| Compound | Space group | System | Functional | Remark | Result | observed |
|---|---|---|---|---|---|---|
| GaAg3SrSe4 | Fdd2 | - | r²SCAN+rVV10 | - | atomic volume 23 A^3/atom | - |
| (001)-oriented Mn2MoC2 surface | Cmcm | - | r2SCAN | - | surface energy 1.9 J/m2 | - |
| WBeO4 | F-43m | - | r2SCAN | - | formation energy -2.5 eV/atom | - |
| VO | C2/m | - | r2SCAN | - | atomic volume 10 A^3/atom | VO (Fm-3m): volume = 8.57 Å³/atom (diffraction) |
| tetragonal LiBO2 | - | - | derived from r²SCAN and from diffusion Monte Carlo on cohesion (with LDA's fixed nodes) | - | volumetric cohesive energy E_coh/V calculated with diffusion QMC 0.831 eV/Å³ | - |
| Al2FeCr | Fm-3m | - | r2SCAN | - | net magnetic moment μ 0.8 μB/atom | - |
| RuV2O5 | P-1 | - | HSE06 | - | net magnetic moment μ 0.2 μB/atom | - |
| (001)-oriented Sn4Ni4Ta3 surface | I-42m | spin-paired calculation | r2SCAN | - | surface energy 1.8 J/m2 | - |
| (11-20)-oriented ordered Hf0.125Ti0.875 surface | P-6m2 | - | r2SCAN | - | surface energy 2.0 J/m2 | - |
| RbOsO4 | I41/a | - | r2SCAN | - | calculated band gap 0.5 eV | - |
| (0001)-oriented K4RbCsP2 surface | R-3m | - | r2SCAN | - | ionization energy 1.7 eV | - |
| Ti2CuSn | Fm-3m | no spin | r2SCAN | - | crystal density 6.92 g cm⁻³; atomization energy per atom 4.27 eV/atom; total density of states (TDOS) at EF 1.117 per eV per atom | - |
| AuZn2SbO6 | P21/c | - | r²SCAN+rVV10 | - | crystal density 7.85 g cm⁻³; formation energy ΔEcp relative to the most competing phases 54 meV/atom; atomization energy per atom 3.97 eV/atom | - |
| In2MnZnCu2O6 | Pm | element: Mn | PBEsol+U+V | - | mean Hubbard parameter U from linear-response calculations 6.71 eV; linear-response inter-site V averaged over the ligands 1.06 eV; PBEsol+U+V d-orbital weight at the VBM 70 % | - |
| ZnMn2S3 | Cmc21 | - | r2SCAN | - | maximum local magnetic moment 4.14 Bohr magnetons; Js 0.00 T; FM stabilisation energy against the most favourable competing order -124 meV per magnetic atom | - |
| MoW2N5 | Cm | - | r2SCAN | - | formation energy -0.3 eV/atom | - |
| (101)-oriented HfCuCsS3 surface | Pnma | - | r2SCAN | - | surface energy 0.4 J/m2 | - |
| Pd5Te7 | C2/m | - | r2SCAN | - | net magnetic moment μ 0.0 μB/atom | - |
| Zn3(PO4)2 | P-1 | - | HSE06 | - | calculated band gap 5.3 eV | - |
| MnLa6Te2 | P-62m | double counting: fixed, bands: r2scan, kelvin: 600 | r²SCAN+DMFT at 600 K with a fixed double counting | - | magnetic-ion contribution to the states at the poorer edge of the DMFT gap (0 if there is no gap or a wide band sets it) 0.00 % | - |
| MnSnO4 | Pbcn | - | the learned potential PET-OMATPES, at its own relaxed structure and not DFT's | - | ML-potential energy of formation for structures optimised with the same potential -1.933 eV/atom; ML-potential decomposition energy (negative if stable, all structures relaxed with the same potential) -10 meV/atom | - |
| Sc2GeSe5 | P-1 | - | r²SCAN+rVV10 | - | formation energy -1.3 eV/atom | - |
| MoPNSe3 | Amm2 | - | r²SCAN+rVV10 | - | net magnetic moment μ 0.0 μB/atom | - |
| (010)-oriented AlVTi2 surface | Cmcm | - | r2SCAN | - | surface energy 2.1 J/m2 | - |
| ZrCuLaN2 | P21/m | - | r2SCAN | - | crystal density 7.47 g cm⁻³; formation energy ΔEcp relative to the most competing phases 59 meV/atom; atomization energy per atom 5.97 eV/atom; total density of states (TDOS) at EF 0.24 per eV per atom | - |
| ordered MgSe0.6S0.4 | Cmc21 | - | r²SCAN+rVV10 | - | net magnetic moment μ 0.0 μB/atom | - |
| Mg2Sc3TiS8 | R-3m | - | HSE06 | the magnetic order is undecided | net magnetic moment μ 0.1 μB/atom | - |
| SnBe2SiAs4 | I-4 | - | r2SCAN | - | formation energy -0.3 eV/atom | - |
| MoCoF7 | P-1 | - | r²SCAN+U+rVV10 | the magnetic order is undecided | net magnetic moment μ 0.0 μB/atom | - |
| TiP-type HfAs | P63/mmc | - | r2SCAN | - | compression modulus 135 GPa | - |
| Ga3Mn5 | P4/mmm | - | r2SCAN | - | formation energy -0.2 eV/atom | - |
| Cr2GaC | P63/mmc | - | r2SCAN | - | compression modulus 143 GPa | bulk modulus = 188 GPa (MAX phase) |